## Al2ZrMg (P4/mmm, No. 123)
r²SCAN results
shear modulus G: 75 GPa
Young's modulus: 178 GPa

## PtOsSc2 (331) (Fm-3m, No. 225)
r²SCAN results
specific surface energy: 2.13 J m⁻²

## Ga4CdSb4Se (100) (Imm2, No. 44)
r²SCAN results
specific surface energy: 0.53 J m⁻²

## Mo2TmLiO8 (P2/c, No. 13), no spin
r²SCAN results
volume: 11.8 Å³/atom

## B19 IrMo (Pmma, No. 51)
r²SCAN results
density: 16.24 g/cm3
energy relative to competing phases: -69 meV/atom
cohesion energy: 6.72 eV/atom
D(E_F): 0.65 per eV per atom

## CuPd4 (001) (I4/mmm, No. 139)
the study of adsorption in the RPA (on RPBE's orbitals and structures) results
RPA energy of CO bound to a single surface atom minus that at its lowest-energy other site: 0.27 eV
RPA site energy difference for adsorbed H (atop minus most favorable other site): 0.53 eV

## Cu7Ag (Pmmm), interstitial S
r²SCAN results
S–host binding energy for a single guest atom: -1.40 eV
ΔV_rel(S_i): 25.0 Å^3
change in total magnetization of the cell upon insertion of one S atom: 0.00 Bohr magnetons

## DyVO4 (I41/amd)
r2SCAN+rVV10 results
volume: 13.1 Å³/atom
measured: volume = 13.34 Å³/atom (diffraction)

## Ba2ZnO3 (C2/c)
r²SCAN results
bulk modulus K: 83 GPa

## SnRb2As2Se6 (10-10) (P-3, No. 147)
band alignment in G0W0 (on r2SCAN's bands) results
remark: a learned potential puts a cut that couldn't be used 0.13 J/m² lower
IP (G0W0): 7.01 eV
G0W0 electron affinity: 5.61 eV

## PtSiSb (Pbca, No. 61)
r²SCAN results
density: 9.79 g/cm3
energy relative to competing phases: -23 meV/atom
cohesion energy: 4.82 eV/atom

## Y2NiIn2Sn4 (Cmmm), (130) surface, no spin
r²SCAN results
work function: 4.22 eV